First-principles data

Q: What does PW91 give for NaSn₃ (Pm3̄m, no. 221) (under uniaxial strain of +2.4% in the [001] direction, other dimensions fixed)?
A: The mean density of states in a window of roughly ±0.2 eV centred on EF is 0.441 states/eV per atom.

Q: What does PBE+D3(BJ) give for CrI₂ (chromous iodide) (P2₁, no. 4) (+1.5% isotropic strain within the (010) plane) (remark: doubtful: the gap is so narrow that the bands may be inverted)?
A: The hole effective mass mh* harmonically averaged over directions is 1.936 m₀.

Q: What does PET-MAD-S 1.6 (machine-learned potential) give for Hg₃PSb (Pmm2, no. 25) (remark: without LO-TO splitting)?
A: The top zone-centre optical mode is 196 cm⁻¹.

Q: What does GFN1-xTB (tight binding) give for ordered In₀.₇₅Ga₀.₂₅P (R3m, no. 160)?
A: The mean atomic volume is 25 Å^3/atom.

Q: What does PET-OMat-S (machine-learned potential) give for GaAl₅Sb₃As₃ (P3m1, no. 156)?
A: The formation energy is -0.3 eV per atom.

Task: estimate the LDA result for CdZnSeTe (R3m, no. 160) (-2.4% isotropic strain within the (101̄0) plane).
Answer: strain energy Es 8.522 meV atom⁻¹ and mean in-plane stress (negative in compression) -2.103 GPa

In experiments on CoAs2 (P21/c), the band gap is 0.35 eV (thermal gap, approximate).
Q: What does PBE give for CoAs₂ (cobalt diarsenide) (P2₁/c, no. 14) (remark: doubtful: the gap is so narrow that the bands may be crossed or inverted)?
A: The calculated minimum direct band gap is 0.260 eV.

Q: What does rigid-ion Morse (force field) give for cuprite (dicopper oxide) (-1.5% [111] uniaxial strain)?
A: The strain energy Es is 0.533 meV atom⁻¹ and the longitudinal stress in uniaxial tension (+) or compression (−) is -0.887 GPa.

Task: estimate the PBEsol result for Sr₂InVS₆ (Pmm2, no. 25).
Answer: mean atomic volume 24 Å^3/atom

Experimentally, V3Ge (Pm-3n) has a volume of 13.48 Å³/atom (diffraction).
Task: estimate the PBE result for A15 V3Ge (Pm-3n).
Answer: mean atomic volume 14 Å^3/atom

Task: estimate the PBEsol result for Al₄PAs₂Sb (Pmm2, no. 25) (+3% isotropic strain within the (001) plane) (remark: doubtful).
Answer: mean clamped-ion dielectric constant 10.42 and polarization-averaged long-wavelength refractive index 3.228

Task: estimate the PBEsol result for ScBi₂FeO₆ (R3, no. 146).
Answer: density 7.891 g/cm^3, mean nearest-neighbour distance 2.060 Å, cell length a 5.644 Å, lattice constant c 14.07 Å and mean Fe-site bond distance (CN = 6) 2.049 Å

Task: estimate the rigid-ion Morse (force field) result for ordered Ge₀.₅Si₀.₅O₂ (C2, no. 5) (-2.4% isotropic strain within the (001) plane).
Answer: mean atomic volume 17 Å^3/atom

Q: What does SevenNet-0 (machine-learned potential) give for TaSTe (P6̄m2, no. 187) (remark: doubtful: it includes the strain energy of another functional's geometry)?
A: The formation energy is -0.7 eV per atom.

Task: estimate the r2SCAN result for MnCoPt₃Ni₃ (P4̄m2, no. 115) (-2.25% isotropic strain within the (001) plane).
Answer: net magnetization 0.2 μB per atom

Q: What does MACE-MPA-0 (machine-learned potential) give for BaMn2As2 (I4/mmm) (remark: not the ground state)?
A: The mean atomic volume is 20 Å^3/atom.

In experiments on Ba2MnMoO6 (Fm-3m), the ordered moment is 3.87 μB (for Mn, 1.5 K, neutron powder diffraction).
Task: estimate the PBE result for double perovskite Ba₂MnMoO₆.
Answer: highest spin moment of any atom 4.069 μ_B

Q: What does PW91 give for CaZn3O4 (Fmm2) (I-4 order)?
A: The calculated VBM–CBM gap is 1.5 eV.

Q: What does PBEsol give for cubic potassium chlorostannate (Fm3̄m, no. 225) (-1% [111] uniaxial strain)?
A: The strain energy Es is 0.261 meV atom⁻¹ and the longitudinal stress in uniaxial tension (+) or compression (−) is -0.239 GPa.

Q: What does WC give for cubic Mn₃Ga (Fm3̄m, no. 225) (ferromagnetic)?
A: The mean atomic volume is 11 Å^3/atom.

Task: estimate the revPBE result for NbAs (niobium monoarsenide) (Fm3̄m, no. 225).
Answer: mean density of states in a window of roughly ±0.2 eV centred on EF 0.929 states/eV per atom and Fermi velocity averaged over the Fermi surface 5.203 10⁵ m/s

Task: estimate the PBEsol result for corundum vanadium trioxide (R3̄c, no. 167) (under +3% shear between [112̄0] and [11̄00]).
Answer: mean nearest-neighbour distance 1.944 Å, shortest V nearest-neighbour distance 1.942 Å and longest V bond length in the first coordination shell 2.020 Å

Task: estimate the PBE result for cubic PbZrO3 (Pm-3m).
Answer: effective mass of electrons 0.28 m₀

Task: estimate the PET-OMAD-S (machine-learned potential) result for Ba₃B₆Ge₂O₁₆ (P1̄, no. 2) (-2% isotropic strain within the (001) plane).
Answer: strain energy Es 5.130 meV atom⁻¹ and mean in-plane stress (negative in compression) -3.682 GPa